Computed values

Cu5Au [Cmmm], wavelength: 1550, thickness: 10 | r2SCAN meta-GGA | lowest of the three principal plasma energies: 7.96 eV | intermediate principal plasma energy normalized to the largest: 0.97 | reflectivity R(λ = 1550 nm): 96 % | Q_LSP (−ε′/ε″) at 1550 nm: 4.61 | lightness L*: 85 | color coordinate a*: 0.00
Ti5O [C2/c] | r²SCAN with the coupling to phonons | Sommerfeld coefficient γ (r2SCAN, SOC-corrected where applicable): 13.06 mJ/(mol K²)
ordered Sc0.25Al0.75N [Cm] | Slack's formula on r²SCAN's elastic constants | Slack-model lattice thermal conductivity κ_L at room temperature: 20.1 W/(m K)
BaLa2PtO5 [P4/mbm] | a fit to the RPA's screening (on r²SCAN's bands) | inverse screening length: 1.41 Å⁻¹
Ho3S2 [R-3m] | r2SCAN meta-GGA (remark: 4f moments left out) | net magnetic moment μ: 0.21 μB/atom
Ca3Al2Si2 [Immm] | r²SCAN with the coupling to phonons | γ (r2SCAN): 4.91 mJ/(mol K²)
Fe2Pt3Al [P4/mmm] | r2SCAN meta-GGA (remark: the magnetic order is undecided) | maximum magnetic moment on an individual atom: 3.31 μ_B | μ_0M_s: 0.99 T | magnitude of the spin polarisation P at the Fermi energy: 40 % | energy gain of the FM state over the most stable alternative spin configuration: -1 meV per magnetic atom
Zr6C2N [C2/m] | r2SCAN meta-GGA | shear modulus: 41 GPa | Young's modulus of elasticity: 112 GPa
BaSn2O5 [Pbam] | r2SCAN meta-GGA | ρ_calc: 6.31 g/cc | signed distance to the hull of all other phases (positive above): 58 meV per atom | E_coh: 5.03 eV per atom
Mg5Pd10Si16(110) slab [F-43m] | r2SCAN meta-GGA | surface energy: 1.24 J/m^2
chalcopyrite CuGaTe2 [I-42d], temperature: 300 | r2SCAN meta-GGA | κ_L along c at room temperature (r2SCAN-BTE): 11.81 W/(m K); vs experimental value: thermal conductivity = 6.7 W/(m K) (300 K, less the electrons' part, lattice part)
LiSrMgSiN3 [C2/m] | r2SCAN meta-GGA | E_form: -1.15 eV per atom
AgBC4N4 [P-43m] | r²SCAN, of the electrons alone, at long wavelengths | refractive index anisotropy (Δn): 0.000 | optical index n: 1.561
TaBSe [P-3m1] | r²SCAN+rVV10 | average volume per atom: 15.2 Å³/atom
Sm2Ti2O7 [Fd-3m] | r2SCAN meta-GGA | E_form: -3.60 eV per atom
Mo3N2 [R-3m] | Boltzmann equation in r²SCAN | Wigner coherence term as a fraction of the total lattice thermal conductivity at room temperature (r2SCAN, Boltzmann transport): 0.95 % | mean relative phonon linewidth at room temperature (r2SCAN): 1.3 %
Zr4C2O [C2/m] | r2SCAN meta-GGA | ξ_0 (clean limit, r2SCAN): 2268 nm | clean-limit London penetration depth (r2SCAN): 72 nm | λ⟨ω²⟩ (r2SCAN): 480 meV² | ω_log: 28.4 meV
Sc3NbP2(010) slab [Pmc21] | r2SCAN meta-GGA | work function φ: 3.34 eV
CdGaON [Pmc21] | Boltzmann equation in r²SCAN | Wigner coherence term as a fraction of the total lattice thermal conductivity at room temperature (r2SCAN, Boltzmann transport): 0.48 % | average frequency-normalised phonon linewidth at room temperature (Boltzmann transport, r2SCAN): 1.09 %
orthorhombic MgSiN2 [Pna21], temperature: 900, bands: hse06, carriers: holes, doping: 19 | perturbation theory (r²SCAN) | electronic contribution to the dielectric constant as entered in AMSET: 4.1
Al7BN8(021) slab [Cm] | r2SCAN meta-GGA | surface energy: 2.15 J/m^2
TaRhSn [F-43m] | Boltzmann equation in r²SCAN | Wigner coherence term as a fraction of the total lattice thermal conductivity at room temperature (r2SCAN, Boltzmann transport): 0.41 % | max-to-min anisotropy ratio of the phonon thermal conductivity at room temperature from r²SCAN BTE calculations: 1.00 | lattice contribution to the thermal conductivity along the least conducting axis at room temperature, calculated by solving the BTE with the r²SCAN functional: 19.12 W/(m K) | average frequency-normalised phonon linewidth at room temperature (Boltzmann transport, r2SCAN): 0.56 % | average lattice thermal conductivity at room temperature from the Boltzmann transport equation with r2SCAN: 19.12 W/(m K)
KSi [I41/acd] | r2SCAN meta-GGA | ρ_calc: 1.85 g/cc | signed distance to the hull of all other phases (positive above): 15 meV per atom | E_coh: 2.89 eV per atom
Ca2CoRu3Si4 [P-4m2], gap: HSE06 | r²SCAN, with independent particles | layer thickness d (OD = 3, λ = 193 nm): 70 nm | film refractive index at 193 nm: 1.84 | thin-film extinction coefficient (k) at λ = 193 nm: 1.52
Ag2BeSiTe4 [I-4], temperature: 300 | Boltzmann equation in PET-OMat, on a structure that the potential relaxed and DFT didn't | relative coherence contribution to the lattice thermal conductivity at room temperature (BTE, machine-learned potential): 6.39 % | 4-phonon scattering normalised by total scattering for heat-transporting modes at room temperature (phonon Boltzmann equation, MLFF): 19.1 % | phonon mean free path at 50% cumulative lattice thermal conductivity at room temperature (BTE, machine-learning potential): 47.2 nm | lattice thermal conductivity along the a axis at room temperature from the Boltzmann transport equation with a machine learning interatomic potential: 1.46 W/(m K) | lattice thermal conductivity along the b axis at room temperature from the Boltzmann transport equation with a machine-learning potential: 1.46 W/(m K) | κ_ph ∥ c (300 K, BTE, ML potential): 1.33 W/(m K)
ordered In0.5Al0.5Sb(110) slab [I-42d] | r2SCAN meta-GGA | ionization potential (IP): 4.93 eV
LiCrP2O7 [C2] | r²SCAN+U | thermal-conductivity-weighted median phonon mean free path Λ_50 at room temperature (Boltzmann transport, r2SCAN with Hubbard U): 7.4 nm | 4-phonon to total scattering rate ratio τ_4ph⁻¹/τ_tot⁻¹ for heat-carrying modes (phonon BTE, r2SCAN+U, 300 K): 37.6 %
InOBr [Pmmn] | r²SCAN+rVV10 | computed band gap: 2.69 eV
KGaSb4(001) slab [Pnma] | r2SCAN meta-GGA (remark: may be polar) | surface energy: 0.44 J/m^2
AsTeSe2 [P1] | HSE06 hybrid DFT | computed min. direct gap: 2.73 eV | ρ_calc: 3.40 g/cc | signed distance to the hull of all other phases (positive above): 9 meV per atom
HfZr5N4 [C2/m] | r²SCAN with the coupling to phonons | γ (r2SCAN): 17.08 mJ/(mol K²)
Sc3Te2Se2 [C2/m], element: Sc | r²SCAN, harmonic | minimum optical phonon frequency at q = 0 (r2SCAN, imaginary given as negative): 72 cm⁻¹ | highest optical phonon frequency at the Gamma point calculated with r2SCAN without LO/TO splitting: 257 cm⁻¹ | softest cell-doubling zone-boundary phonon in r2SCAN (imaginary frequencies given as negative): 40 cm⁻¹ | wavenumber of the largest imaginary mode at the r²SCAN level (written as negative, 0 if absent): 0 cm⁻¹ | maximum phonon frequency (r2SCAN): 261 cm⁻¹ | r2SCAN phonon frequency averaged over all modes: 150 cm⁻¹